According to DFT (PBEsol), Al<sub>3</sub>GaIn<sub>6</sub>P<sub>10</sub> [Pm] has an atomic volume of 23.3 A^3/atom.

At the HSE06 hybrid DFT level, the (110) surface of Au<sub>2</sub>LaNi [Cmcm] (11.5-Å-thick slab) (remark: doubtful: it includes the strain energy of another functional's geometry) shows a surface energy per unit area of 1.15 J m⁻².

According to r2SCAN+rVV10, the (11-20) surface of MnPbTeO6 [P312] (7.7 Å film) (remark: not the ground state; doubtful: it includes the strain energy of another functional's geometry) has a surface energy per unit area of 1.33 J m⁻².

According to DFT-LDA, the (010) surface of BrCaI<sub>2</sub>Rb [P2<sub>1</sub>/m] (9.2-Å-thick slab) has a CBM depth below vacuum of 2.64 eV.

According to DFT (PBEsol), Ag<sub>3</sub>PdPt<sub>4</sub> [Amm2] has a density of states within about 0.4 eV of the Fermi energy of 0.771 states/eV per atom and a formation energy referenced to the Amm2 phases of Pt<sub>5</sub>Ag<sub>3</sub> and Pd<sub>5</sub>Ag<sub>3</sub> of -6.421 meV atom⁻¹.

According to r2SCAN meta-GGA, Pb<sub>Sb</sub> in CLa<sub>3</sub>Sb [P6<sub>3</sub>/mmc] (1/6 substitution) has a cell length a of 7.111 angstrom, a unit cell dimension c of 6.263 angstrom, an average of the 12 shortest interatomic distances from the doping site of 3.664 angstrom and a relative change in volume per atom of 0.634 %.

At the HISS level, the (010) surface of Ga<sub>2</sub>In<sub>3</sub>P<sub>3</sub>Sb<sub>2</sub> [Cm] (8.4-Å-thick slab) shows a CBM depth below vacuum of 3.76 eV.

At the DFT (PBEsol) level, H<sub>i</sub><sup>0</sup> in In<sub>8</sub>N<sub>5</sub>P<sub>3</sub> [Pm] (32-atom simulation cell, with respect to the elemental phases) shows a ΔE<sub>f</sub> of 0.25 eV.

At the PET-MAD-S 1.6 (machine-learned potential) level, Bi<sub>Si</sub> (site 2 of 2) in Ru<sub>5</sub>Si<sub>4</sub>Ti [P4/mmm] (1/16 substitution) shows an energy of substitution of 4.17 eV.

According to EV93, the (010) surface of Cr<sub>4</sub>N [Fdd2] (9.2-Å-thick slab) has a work function φ of 3.25 eV.

According to HSE06 hybrid DFT, As<sub>O</sub> in MgO<sub>4</sub>Se [I-4] (1/16 substitution) has a calculated largest energy gap near the Fermi level of 2.121 eV, a calculated E<sub>gap</sub> (HOMO-LUMO) of 2.121 eV, a M<sub>tot</sub> per cell of 1 Bohr magnetons and a highest spin magnetic moment among all atomic sites of 0.464 Bohr magnetons.

At the HSEsol level, a 2D slab of Hf<sub>2</sub>Se<sub>10</sub>Ti<sub>2</sub>V [C2/m] (1-layer slab) shows a magnetization M of 0.11 μB per atom.

According to DFT (PBEsol), the (101) surface of CoIn2 [I4/mcm] (10.5 Å film) (remark: doubtful: the cells may differ in a second way, such as a distortion that only some of them made, so their differences needn't come from the stated change) has a surface energy per unit area of 0.99 J m⁻².

According to r2SCAN meta-GGA, a (001) surface slab of Al<sub>5</sub>Ni<sub>2</sub> (about 10 Å thick, with gallium in place of the outermost aluminum) has a density of states within about 0.2 eV of the Fermi energy of 0.374 states/eV per atom.

At the HSE06 hybrid DFT level, the (110) surface of Ru2RhAl3 [P4/mmm] (8.4 Å film) shows a work function φ of 4.74 eV.

According to DFT (PBEsol), La<sub>2</sub>N<sub>4</sub>W [Fddd] has a ΔE<sub>f</sub> of -1.26 eV/atom.

At the DFT (PBEsol) level, the (11-20) surface of O<sub>6</sub>PbRuTe [P312] (7.9-Å-thick slab) shows a surface energy per unit area of 0.58 J m⁻².

According to DFT (PBEsol), the (11-20) surface of CsSrBiBr6 [P312] (11.5 Å film) has a CBM depth below vacuum of 3.78 eV.

According to AM05, Cd<sub>Ga</sub> (site 1 of 2) in BaGa<sub>4</sub>O<sub>7</sub> [Pmn2<sub>1</sub>] (1/16 substitution) has a M<sub>tot</sub> per cell of 1 Bohr magnetons and a highest spin magnetic moment among all atomic sites of 0.585 Bohr magnetons.

At the HSE06 hybrid DFT level, the (110) surface of frankdicksonite (BaF<sub>2</sub>) (6.5-Å-thick slab) shows a calculated lowest direct band-gap energy E<sub>dir</sub> of 7.014 eV. Experimentally, bulk BaF2 (Fm-3m) has a smallest direct gap of 11.0 eV (far-UV reflectance).

At the PBEsol+D3 level, BiIO<sub>3</sub>Te [P2<sub>1</sub>/c] shows a calculated largest energy gap near the Fermi level of 2.409 eV and a calculated E<sub>gap</sub> (HOMO-LUMO) of 2.409 eV.

According to DFT-LDA, O substituting for F in KSnF3 [R-3] (16.7% O) has a M<sub>tot</sub> per cell of 1 Bohr magnetons and a highest spin magnetic moment among all atomic sites of 0.388 Bohr magnetons.

According to SOGGA, a neutral vacancy on the bismuth sublattice (site 1 of 2) in a sheet of Bi2 Br1 I1 O2 (24-site supercell) (remark: doubtful) has a work function φ of 7.22 eV.

According to r2SCAN meta-GGA, the (10-10) surface of IrLa<sub>3</sub>Ni<sub>2</sub>Sn<sub>3</sub> [P-62m] (12.8-Å-thick slab) has a density of states within about 0.2 eV of the Fermi energy of 0.470 states/eV per atom.